Computed values

## ordered Ti$_{0.75}$Zr$_{0.25}$Si (space group Pmmm, No. 47)
DFT-PBEsol results
DOS within ~0.2 eV of E$_{F}$: 0.569 states/eV per atom

## InAl$_{2}$N$_{3}$ (space group I4/mmm, No. 139), on the lattice of Sc2InN3
PET-OMat-S (machine-learned potential) results
remark: without LO-TO splitting
highest Γ-point phonon frequency: 585 cm^-1

## NiPtFeMn (space group P4mm, No. 99)
DFT (LDA) results
enthalpy of formation: -0.06 eV per atom

## MnCuZnAl (space group P4mm), at 12 GPa
DFT-r2SCAN results
DOS within ~0.2 eV of E$_{F}$: 0.372 states/eV per atom
mean Fermi speed: 5.485 10⁵ m/s
spin polarisation near the Fermi level: -15.40 %
maximum spin magnetic moment on a single atom: 2.696 μ_B

## CuMgO2 (space group P-6m2, #187)
DFT (LDA) results
cell volume per atom: 10.6 Å³/atom

## AgLi$_{4}$F$_{5}$ (space group C2/m, No. 12)
HSE06@PBE results
theoretical smallest direct gap: 4.879 eV

## BiCuO$_{2}$ (space group P3m1, No. 156), at 16 GPa
DFT-PBE results
remark: doubtful
average nearest-neighbour interatomic distance: 2.178 Å
smallest first-neighbour distance of copper: 2.159 Å

## ScLiAg$_{2}$Cl$_{6}$ (space group Fm-3m, No. 225), at 6 GPa
DFT-PBE results
theoretical smallest direct gap: 1.719 eV

## B5AlN6 (space group R3)
DFT-r2SCAN results
direction-averaged hole mass m$_{h}$ (harmonic mean): 0.742 m_0

## CaBrCl (space group P2/m, No. 10), -2.4% biaxial strain in the (001) plane
DFT-PBEsol results
theoretical electronic band gap: 4.64 eV

## wurtzite AlN, +2.25% shear strain between [1-100] and [0001]
DFT-PBEsol results
lowest zone-centre optic mode frequency (negative when imaginary): 235.3 cm^-1
ε$_{∞}$ (isotropic average): 4.567
orientationally averaged refractive index in the long-wavelength limit: 2.137
expt.: unstrained AlN (P63mc): electronic permittivity 4.6, refractive index 2.15 (infrared)

## Ni$_{6}$CoMn (space group P4/mmm, No. 123), +0.8% biaxial strain in the (001) plane
DFT-PBEsol results
perpendicular strain ε$_{⊥}$ along the (001) normal: -0.912 %

## TaNbCN (space group P3m1), +1% biaxial strain in the (0001) plane, other dimensions held
PET-OMat-S (machine-learned potential) results
strain energy per atom: 4.854 meV atom⁻¹
mean in-plane normal stress in the tension-positive convention: 6.865 GPa

## Pd$_{2}$PtFe$_{9}$ (space group P4/mmm, No. 123), +0.5% biaxial strain in the (001) plane
DFT-PBEsol results
unit cell dimension a: 3.703 Å
cell parameter along the c axis: 10.96 Å
crystallographic density D$_{x}$: 10.07 g/cm^3
average nearest-neighbour interatomic distance: 2.596 Å
smallest first-neighbour distance of iron: 2.593 Å
longest Fe bond length in the first coordination shell: 2.618 Å

## RhTi$_{2}$ (space group I4/mcm, No. 140)
DFT (LDA) results
DOS within ~0.2 eV of E$_{F}$: 1.635 states/eV per atom

## ordered W$_{0.5}$Mo$_{0.5}$Pt (space group Pm, No. 6), +3% uniaxial strain along [001]
DFT-r2SCAN results
cell volume per atom: 15.5 Å³/atom

## CuVO$_{2}$ (space group P6$_{3}$/mmc, No. 194), at 3 GPa
PW91 results
magnetization M: 0.50 μ_B/atom

## Nb$_{4}$P$_{2}$O (space group P-6m2, No. 187), at 2 GPa
DFT-PBEsol results
ΔV/V$_{0}$: -0.972 %

## Fe4STe3 (space group Pmm2), +1% biaxial strain in the (100) plane
BLYP results
remark: doubtful: it relaxed to a cell whose proportions differ from the given one's by over 8%
DOS within ~0.2 eV of E$_{F}$: 0.850 states/eV per atom
spin polarisation near the Fermi level: 16.11 %
maximum spin magnetic moment on a single atom: 2.672 μ_B
strain energy per atom: 9.333 meV atom⁻¹
mean in-plane normal stress in the tension-positive convention: 1.023 GPa

## diamond-structure Pb
DFT-r2SCAN results
remark: without LO-TO splitting
highest Γ-point phonon frequency: 112 cm^-1

## NbSe$_{2}$, two-dimensional crystal
DFT-r2SCAN results
E$_{vac}$ − E$_{F}$: 5.72 eV

## ordered Ga$_{0.8}$Al$_{0.2}$P (space group R3m, No. 160), +4.5% shear strain between [11-20] and [1-100]
DFT-PBEsol results
theoretical smallest direct gap: 1.542 eV

## ReSSe (space group P6$_{3}$mc, No. 186)
optB88-vdW results
lowest zone-centre optic mode frequency (negative when imaginary): 25.63 cm^-1

## Ge2SbScSe5 (space group P3m1)
rev-vdW-DF2 results
crystallographic density D$_{x}$: 5.407 g/cm^3
average nearest-neighbour interatomic distance: 2.745 Å
unit cell dimension a: 3.961 Å
cell parameter along the c axis: 15.98 Å
average Se-site bond length (first coordination sphere): 2.826 Å

## WReS2Te2 (space group P-6m2)
DFT (LDA) results
DOS within ~0.2 eV of E$_{F}$: 0.394 states/eV per atom

## Bi2S3 (space group C2/m)
PBE+D3(BJ) results
crystallographic density D$_{x}$: 6.560 g/cm^3
average nearest-neighbour interatomic distance: 2.680 Å
unit cell dimension a: 14.35 Å
cell length b: 3.971 Å
cell parameter along the c axis: 9.187 Å
angle between the a and c axes of the conventional cell: 95.84 °
expt.: Bi2S3 (Pnma): density 6.82 g/cm³

## Cu2GaAlO4 (space group P-3m1), +2.4% biaxial strain in the (0001) plane, other dimensions held
DFT-HSE06 results
theoretical electronic band gap: 2.71 eV
expt.: unstrained CuAl0.5Ga0.5O2 (alloy, R-3m): band gap 2.84 eV (optical absorption)

## Na4BN2Cl (space group P4/mmm)
DFT-PBE results
cell volume per atom: 26.9 Å³/atom

## SnGe$_{5}$Se$_{2}$Te$_{4}$ (space group Cm, No. 8), +2% uniaxial strain along [001]
DFT (LDA) results
strain energy per atom: 3.285 meV atom⁻¹
σ$_{uniaxial}$ (tensile > 0): 1.953 GPa

## In2Ga3AsN4 (space group P1), +1.6% uniaxial strain along [001]
DFT-r2SCAN results
theoretical electronic band gap: 0.60 eV

## Ta (space group Im-3m), at 8 GPa
DFT-PBE results
cell volume per atom: 17.5 Å³/atom
expt.: Ta (Im-3m) at ambient pressure: volume 18.01 Å³/atom (diffraction)

## Al$_{5}$In$_{2}$PAs$_{6}$ (space group Cm, No. 8)
DFT-r2SCAN results
remark: doubtful
m$_{e}$*: 0.36 m_0